Computed values

1. hexagonal NaSrP (P-62m, no. 189): DFT (PBEsol) computed E_gap 1.3 eV
2. Ba5CaN2Sb2 (I4/mmm): DFT (PBE) computed E_gap 0.0 eV
3. hexagonal magnesium telluride (P63mc, no. 186): r2SCAN meta-GGA computed E_gap 3.0 eV [observed: MgTe (F-43m): band gap 3.5 eV (quoted in the Experimental column of Table 1)]
4. B2NP (P3m1), (11-20) surface, 4.3 Å film: HSE06@PBE computed E_gap 1.0 eV
5. rhombohedral GaAlO3(11-20) (R-3, no. 148), 7.4 Å thick: PBE0@PBE computed E_gap 4.7 eV [observed: GaAlO3 (alloy, R-3c): band gap 6.45 eV (film, XPS energy-loss onset)]
6. theta-TaN (P-6m2), (11-20) surface, 10.2 Å film: WC computed E_gap 0.0 eV [observed: bulk TaN (ε, hexagonal B35): band gap 0 eV (a metal, no gap)]
7. alpha-lithium metagallate(11-20) (R-3m, no. 166), 5.8 Å thick: HSE06@PBE computed E_gap 4.2 eV [observed: bulk LiGaO2 (Pna21): band gap 5.6 eV (powder, optical band gap)]
8. trigonal ordered Ge0.75Sn0.25(10-10) (P-3m1, no. 164), d_slab = 14.4 Å, hydrogen termination: HSE06 hybrid DFT computed E_gap 0.8 eV
9. rhombohedral ordered Mg0.5Zn0.5O(10-10) (R-3m, no. 166), 4.3 Å thick: PBE0@PBE computed E_gap 3.3 eV [observed: Mg0.5Zn0.5O (alloy): band gap 4.5 eV (film)]
10. HfSnO4 (P21/m), (100) surface, 11.3 Å film: HSE06@PBE computed E_gap 3.7 eV
11. monoclinic ordered W0.5Mo0.5Se1.5Te0.5 (C2/m, no. 12), ultrathin sheet, 1-layer: vdW-DF2 computed E_gap 1.3 eV
12. ordered PtGe0.5Si0.5, (100)-oriented film, ca. 7 Å thick, in the ordered crystal's own setting: r2SCAN+SOC computed E_gap 0.0 eV
13. zincblende aluminum monophosphide(110) (F-43m, no. 216), 9.7 Å thick: r2SCAN+rVV10 computed E_gap 1.4 eV [observed: bulk AlP (zincblende, F-43m): band gap 2.42 eV (300 K, indirect)]
14. rutile SnO2 (P42/mnm), (110) surface, 13.5 Å film: HSE06@PBE computed E_gap 2.3 eV [observed: bulk SnO2 (rutile, P42/mnm): band gap 3.8 eV (powder, UV-vis-NIR diffuse reflectance)]
15. Na2LiN3C3O3 (Cm): PBE0@PBE computed E_gap 6.7 eV
16. trigonal ordered CdSe0.5Te0.5(11-20) (P3m1, no. 156), 6.8 Å thick: HSEsol computed E_gap 2.4 eV
17. ε-FeSi (P213), (001) surface, 11.0 Å film: DFT (PBE) (remark: doubtful) computed E_gap 0.0 eV [observed: bulk FeSi (cubic, P213): band gap 0.06 eV (approximate, below 100 K; gap closes at higher temperature)]
18. rhombohedral Sr2OS (R-3m, no. 166): HSE06@PBE computed E_gap 3.6 eV
19. chalcopyrite silver selenogallate: HSE06 hybrid DFT computed E_gap 1.3 eV [observed: band gap 1.83 eV (chalcopyrite, 300 K)]
20. 4H-germanium(0001) (P63/mmc, no. 194), d_slab = 19.7 Å, hydrogen termination: DFT (PBEsol) (remark: doubtful: the gap is so narrow that the bands may be crossed or inverted) computed E_gap 0.1 eV
21. trigonal In3NPAs(11-20) (P3m1, no. 156), 6.1 Å thick: DFT (PBE) computed E_gap 0.4 eV
22. CdO (F-43m), (110) surface, 5.4 Å film: HSE06 hybrid DFT computed E_gap 1.9 eV [observed: bulk CdO (rock-salt, Fm-3m): band gap 0.8 eV (298 K, indirect)]
23. monoclinic ordered Cd0.5Zn0.5Se0.75Te0.25 (Cm, no. 8): PBE0@PBE computed E_gap 1.9 eV
24. molybdenum monophosphide, (10-10)-oriented film, roughly 14 Å in thickness, outermost P sites occupied by As: BLYP computed E_gap 0.0 eV
25. monoclinic ordered Cd0.6Hg0.2Zn0.2Te (Cm, no. 8): HSE06@PBE computed E_gap 1.2 eV
26. tetragonal tantalum tetratelluride(110) (P4/mcc, no. 124), 18.4 Å thick: HSEsol computed E_gap 0.0 eV [observed: bulk TaTe4 (P4/mcc): band gap 0 eV (metallic, no gap)]
27. monoclinic InAl2N3 (Pm, no. 6): DFT-LDA computed E_gap 1.6 eV
28. trigonal titanium orthosilicate (P321, no. 150): HSE06 hybrid DFT computed E_gap 5.3 eV
29. Hf3Si3N8 (Pm): DFT (PBE) computed E_gap 2.2 eV
30. beta-gallium monosulfide: r2SCAN+D4 computed E_gap 1.8 eV [observed: band gap 2.5 eV]
31. tetragonal Ga2AlPAs2(100) (I-4m2, no. 119), 4.0 Å thick: HSE06@PBE computed E_gap 2.4 eV
32. InScO3 (R3c), (11-20) surface, 10.9 Å film: DFT (PBE) computed E_gap 2.0 eV